compound; symmetry; case; experimental value; method; result
rock-salt NaF; Fm-3m; -; a = 4.633 Å (NaCl structure, 293 K); DFT (r2SCAN); unit-cell parameter a 4.613 Å
Bi12 O20 Ti1; I23; geometry: r2SCAN; band gap 3.1 eV (optical absorption edge); DD-RSH-CAM with spin-orbit coupling; calculated energy gap 3.86 eV
perovskite RbCoF3; -; -; -; revTPSS; ΔHf -2.19 eV/atom
Cd1 Cs1 Se3 Y1; Cmcm; geometry optimized at the r²SCAN+rVV10 level; optical gap 2.54 eV (for light along the 11.1 Å axis, at an unstated temperature, by optical absorption, on a single crystal); G₀W₀@HSE06; calculated energy gap 3.91 eV